Simulation summary

At the PBEsol level, CaCoMnGe2 (I-4m2, no. 119) (+1.5% (001) biaxial strain) shows a density of states within about 0.2 eV of the Fermi level of 0.548 states/eV per atom, a spin polarisation near the Fermi level of -23.52 %, a largest spin moment on one atom of 2.406 μB, an energy relative to the unstrained cell of 3.143 meV/atom and a mean in-plane stress, positive in tension of 2.044 GPa.

When unstrained BaSi2 (P-3m1) is measured, the volume is 25.20 Å³/atom (diffraction). At the PBEsol+D3 level, SrSi2-type BaSi2 (+1.5% [001] uniaxial strain) shows a volume of 24.5 Å³ per atom.

At the PET-OMat-S (machine-learned potential) level, Cd2Be2SeTe3 (P3m1, no. 156) shows a shear modulus (Hill average) of 17.09 GPa, a Young's modulus (Hill average) of 45.38 GPa, an elastic constant C11 of 59.28 GPa, an elastic constant C12 of 34.58 GPa, an elastic constant C13 of 27.82 GPa and an elastic constant C33 of 103.2 GPa.

At the HSE06 level, RbNa2OCl (P4/mbm, no. 127) shows a computed band gap of 2.47 eV.

At the LDA level, BaSO4 (I41/amd, no. 141) shows a mean electron effective mass of 0.52 electron masses.

At the r2SCAN level, Y3Au3Ag3Al2Ga (Imm2, no. 44) (+3.6% [001] uniaxial strain) shows a density of states within about 0.4 eV of the Fermi level of 0.349 states/eV per atom, an energy relative to the unstrained cell of 3.338 meV/atom and a uniaxial stress, positive in tension of 1.350 GPa.

In the lab, unstrained Sr3Ti2O7 (I4/mmm) shows an optical gap of 3.22 eV (taken as an indirect gap, at an unstated temperature, by photocurrent spectroscopy). According to RS-DDH, Ruddlesden–Popper Sr3Ti2O7 (applied [100]–[001] shear of +0.75%) has a computed band gap of 3.82 eV.

At the r2SCAN level, InGaPAs (P3m1, no. 156) shows a volume of 24.3 Å³ per atom.

At the PBEsol level, Au2Al2SeS3 (P1, no. 1) shows a bulk modulus of 80 GPa.

At the r2SCAN level, Ti2MoPd (P4/mmm, no. 123) shows a resistivity times mean free path, ρλ (in the basal plane) of 10.46 10⁻¹⁶ Ω m² and a resistivity times mean free path, ρλ (along c) of 18.46 10⁻¹⁶ Ω m².

At the N12 level, Bi3InS6 (R3m, no. 160) shows a mean electron effective mass of 0.24 electron masses.

According to HSE12s, Ba2CaNbS6 (C2/m, no. 12) has a computed band gap of 0.00 eV.

According to PET-OMAD-S (machine-learned potential), CdAgRhH6 (F-43m, no. 216) has a lowest optical phonon at the zone centre (negative if imaginary) of -491.3 cm⁻¹.

According to r2SCAN+rVV10, TaIrPtNi (I-4m2, no. 119) has a volume of 14.2 Å³ per atom.

According to PBEsol, HgZnSe2 (P-4m2, no. 115) (at a pressure of 1.5 GPa) (remark: without LO-TO splitting) has a highest zone-center phonon frequency of 216 cm⁻¹.

According to LDA+SOC, Zr2SSeTe2 (Pm, no. 6) has a computed band gap of 0.00 eV.